Formula; Space group; Case; Functional; Remark; Result; experimental value
HfTe₂ (hafnium ditelluride); P3̄m1; -; DFT (LDA); without LO-TO splitting; highest zone-center phonon 186 cm⁻¹; -
orthorhombic calcium chloride; Pnnm; -; DFT-PBEsol; without LO-TO splitting; highest zone-center phonon 246 cm⁻¹; -
ordered Ta₀.₅Nb₀.₅C; C2/m; C2/m ordering; PET-MAD-S 1.6 (machine-learned potential); -; "shear modulus (Hill average) 134.1 GPa; Young's modulus (Hill average) 338.1 GPa; highest zone-centre vibration of the computed cell 625.2 cm⁻¹; energy relative to the Cm order -1.040 meV/atom"; -
ordered Na₀.₅Li₀.₅AlO₂; Pc; ε_biax = -2% in the (100) plane; WC; -; hole mass (harmonic mean over directions) 3.008 m_e; -
HgV2O4; I41/a; -; PBE+U; -; formation energy -1.98 eV per atom; -
SnAsGe₂; Pmm2; -; revPBE; -; "density of states within about 0.2 eV of the Fermi level 0.392 states/eV per atom; mean Fermi velocity 9.565 10⁵ m/s"; -
ordered Sr₀.₅Ca₀.₅TiO₃; I4̄2m; ε_biax = -1.5% in the (001) plane; DFT-PBE; doubtful; hole mass (harmonic mean over directions) 1.232 m_e; -
SnCuO2; P4mm; -; PBE+D3(BJ); -; bulk modulus 38 GPa; -
Sr₂HfSnO₆; P4/mbm; -; DFT-r2SCAN; -; energy relative to the I4/m order 7.280 meV/atom; -
TiNbN₂; P4/mmm; uniaxial [001] strain of +1%; DFT-PBEsol; -; "lattice constant a 3.037 Å; lattice constant c 4.339 Å; density 7.003 g/cm³; mean distance to the nearest neighbour 2.148 Å; shortest distance from Nb to its first shell of neighbours 2.148 Å; longest distance from Nb to its first shell of neighbours 2.169 Å"; -
Ni₃Sn₄; C2/m; ε_biax = +0.8% in the (010) plane; PET-OMAD-S (machine-learned potential); -; "energy relative to the unstrained cell 1.028 meV/atom; mean in-plane stress, positive in tension 1.185 GPa"; -
AgFeO2; Cmcm; -; SevenNet-0 (machine-learned potential); doubtful; volume 12.9 Å³ per atom; AgFeO2 (R-3m): volume 12.39 Å³/atom (diffraction)
ordered MoS₀.₅Se₁.₅; P6̄m2; (0001)-plane biaxial strain: -1.5%, cell clamped out of plane; DFT-PBEsol; -; hole mass (harmonic mean over directions) 1.225 m_e; -
ordered TiS₁.₅Se₀.₅; -; 2D form, uniaxial ε = -1% along the shortest lattice translation; revPBE; -; electron affinity 5.68 eV; -
ordered W₀.₅Mo₀.₅Se₂; -; 2D form; DFT-r2SCAN; -; ionization energy 5.40 eV; -
ordered NiGe₀.₅Si₀.₅; Pmn2₁; -; SevenNet-l3i5 (machine-learned potential); -; "shear modulus (Hill average) 45.72 GPa; Young's modulus (Hill average) 125.1 GPa; Poisson's ratio (Hill average) 0.368; longitudinal speed of sound in a polycrystal 5.577 km/s; transverse speed of sound in a polycrystal 2.549 km/s; elastic Debye temperature 365.0 K"; -
Sn₃Ge₄Te₇; C2/m; -; DFT-PBE; -; volume 29.6 Å³ per atom; -
CdI2-type iron(II) bromide; -; uniaxial [112̄0] strain of +0.5%; DFT (LDA); -; magnetic moment 1.33 μB per atom; unstrained FeBr2 (P-3m1): saturation moment per atom 1.416 μB (in a saturating field, 4.2 K, magnetization above the metamagnetic transition at 3.15 T)
ordered AlTe₀.₂₅Se₀.₂₅S₀.₅; Pm; -; DFT (LDA); -; electron effective mass 0.50 electron masses; -
ordered Ge₀.₅Sn₀.₅O; P4mm; -; rVV10; -; volume 16.8 Å³ per atom; -
hexagonal gadolinium oxide; -; ε_biax = +1% in the (0001) plane; rigid-ion Morse (force field); -; volume 15.0 Å³ per atom; unstrained Gd2O3 (Ia-3): volume 15.70 Å³/atom (diffraction)
MgZnSiO₄; Imma; ε_biax = +0.8% in the (001) plane; DFT-PBEsol; -; "energy relative to the unstrained cell 0.693 meV/atom; mean in-plane stress, positive in tension 1.612 GPa"; -
Zr₃NbO₈; R3̄m; -; MACE-MPA-0 (machine-learned potential); -; volume 11.2 Å³ per atom; -
pyrite-type palladium diarsenide; -; -; DFT-PBE; -; "density of states within about 0.4 eV of the Fermi level 0.271 states/eV per atom; shear modulus (Hill average) 50.91 GPa; Young's modulus (Hill average) 132.5 GPa; elastic constant C11 217.8 GPa; elastic constant C12 57.77 GPa; elastic constant C44 37.31 GPa"; -
rock-salt AgCl; Fm-3m; +1.5% uniaxial strain along [001]; r2SCAN+D4; -; volume 21.1 Å³ per atom; unstrained AgCl (Fm-3m): volume 21.33 Å³/atom (diffraction)
ordered Sc₀.₆Ga₀.₂Al₀.₂N; R3m; -; DFT-PBE; -; formation energy -1.32 eV per atom; -
ordered Al₀.₂₅In₀.₇₅Sb₀.₅P₀.₅; Cmm2; at a pressure of 3 GPa; DFT-PBEsol; -; computed band gap 0.27 eV; -
ordered Hf₀.₅Ti₀.₅NbO₄; Cmm2; ε_biax = +3% in the (010) plane; LAK; -; magnetic moment 0.17 μB per atom; -
LiZn₃B; P6/mmm; at a pressure of 3 GPa; DFT-PBE; -; volume 13.3 Å³ per atom; -
GeC₂O₆; C222; -; DFT-PBE; -; formation energy -0.91 eV per atom; -
Li₂Mg₃As₂Se; P4/mmm; -; DFT-PBE; -; density of states within about 0.2 eV of the Fermi level 0.201 states/eV per atom; -
Au₃NbSe₄; P4̄3m; -; PBE+D3(BJ)-ATM; -; formation energy -0.25 eV per atom; -